Computed values

the Boltzmann equation for a metal (r²SCAN, scaled by Ziman's formula, with PBEsol's spin-orbit correction) run on Sc3Hf2N4 (C2/m) finished: resistivity due to phonon scattering at 77 K, calculated with Ziman's formula = 4.89 μΩ cm
anisotropic Eliashberg theory in r²SCAN run on NdNiPt2Si (P4mm) finished: anisotropic Eliashberg T_c (r2SCAN) = 0.0 K
DFT (r2SCAN) run on Sr2Al2Si3 (C2/m) finished: 300 K resistivity of 8-nm-wide square nanowires from r2SCAN, corrected for spin-orbit interaction where applicable = 77.7 μΩ cm, τ_Drude (300 K, r2SCAN, SOC-corrected where applicable) = 11.8 fs, ρ_ph(77 K) from Ziman's formula (r2SCAN, with any SOC correction) = 12.96 μΩ cm, plasma frequency ω_p (r²SCAN, with any spin-orbit correction) = 2.11 eV, temperature coefficient of the phonon-limited resistivity at room temperature (r2SCAN, with any spin-orbit correction) = 0.377 % per K, maximum-to-minimum directional resistivity ratio from r2SCAN with any spin-orbit coupling correction = 3.18
hybrid DFT (HSE06) run on Mg2Ge2As3P (C2) finished: minimum direct CB1–CB2 splitting near the CBM (HSE06, up to 5 eV) = 0.06 eV
DFT (r2SCAN) run on Zr2NbSi2 (P4/mbm) finished: calculated E_g = 0.00 eV
r²SCAN+rVV10, with independent particles run on Ba5La3Te8 (R-3m) finished: extinction coefficient κ of the film at a wavelength of 365 nm = 0.78, n_film(365 nm) = 2.85
DFT (r2SCAN) run on HgSbP (R3m) finished: variation of reflectance R with polarisation at 633 nm = 2 points
B3LYP run on Zn2HfO4 (P4122) finished: volume = 12.1 Å³ per atom
DFT (r2SCAN) run on Hf2TcAl (Fm-3m), (100) surface plane finished: surface energy = 2.29 J/m^2
r²SCAN+rVV10 run on SnAsS (P-1) finished: bulk modulus K = 24 GPa
DFT (r2SCAN) run on LaIr2Ge2 (P4/nmm), (103) surface plane finished: workfunction = 4.08 eV
Boltzmann equation in PET-MAD, on a structure that the potential relaxed and DFT didn't run on Y4C2F (Imma), temperature: 300 finished: average fractional linewidth Γ/ω at room temperature from the phonon BTE with an ML potential = 9.93 %
r²SCAN's bands fitted to HSE06's (without spin-orbit coupling) run on Sr2SbBr (R-3m), temperature: 900, bands: hse06, carriers: holes, doping: 19 finished: input band gap at the HSE06 level = 1.61 eV
r²SCAN+rVV10, from the elastic constants run on chalcopyrite AgGaTe2 finished: polycrystalline longitudinal sound velocity = 3.49 km/s, polycrystalline shear wave velocity v_s = 1.71 km/s, θ_D from the elastic constants C_ij = 182 K; vs lab value: longitudinal speed of sound 2.99 km/s, Debye temperature 212 K (chalcopyrite)
r²SCAN+rVV10, with independent particles run on Co13Pt3 (P-6m2) finished: extinction coefficient κ of the film at a wavelength of 365 nm = 3.31, n_film(365 nm) = 1.75
DFT (r2SCAN) run on RuNbO4 (Cmmm) finished: E_f = -2.05 eV per atom
r²SCAN+rVV10 run on Cs6SiS4 (P63mc) finished: mass per unit volume = 3.79 g/cm^3, formation energy ΔE_cp relative to the most competing phases = 172 meV/atom, cohesive energy of the solid = 3.09 eV per atom, electronic DOS g(E_F) = 0.26 per eV per atom
phonons alone in r²SCAN, at 300 K run on Sc3Zr2N4 (C2/m) finished: r2SCAN electron mean free path at room temperature, including any spin-orbit correction = 6.6 nm, phonon contribution to the electrical resistivity at room temperature = 39.92 μΩ cm
DFT (r2SCAN) run on CdAs2 (I4122) finished: bulk modulus K = 44 GPa
r²SCAN+rVV10 run on Hf2Sn (P63/mmc) finished: mass per unit volume = 12.49 g/cm^3, formation energy ΔE_cp relative to the most competing phases = 61 meV/atom, cohesive energy of the solid = 5.97 eV per atom, electronic DOS g(E_F) = 0.29 per eV per atom
DFT (r2SCAN) run on RhCu2Al7 (P4/mnc), (102) surface plane finished: workfunction = 4.27 eV
r²SCAN+rVV10 run on Li2CuSb (F-43m), (111) surface plane (remark: may be polar) finished: surface energy = 0.74 J/m^2
DFT (r2SCAN) run on AgZn2GaSe4 (I-42m) finished: lattice thermal conductivity κ_a at room temperature from r2SCAN BTE calculations = 3.20 W m⁻¹ K⁻¹, component of the lattice thermal conductivity tensor along b at room temperature (DFT-r2SCAN, BTE) = 3.20 W m⁻¹ K⁻¹, κ_ph ∥ c (300 K, BTE, r2SCAN) = 3.01 W m⁻¹ K⁻¹, phonon mean free path at 50% cumulative lattice thermal conductivity at room temperature (BTE, r2SCAN) = 68.1 nm, directionally averaged lattice thermal conductivity κ_l at room temperature for a monoisotopic composition (Peierls–Boltzmann equation, r2SCAN) = 3.18 W m⁻¹ K⁻¹, four-phonon contribution to the total scattering rate of heat-carrying phonons at room temperature (BTE, r2SCAN) = 20.8 %
r²SCAN+rVV10 run on TiSn4O10 (P-421m) finished: volume = 11.7 Å³ per atom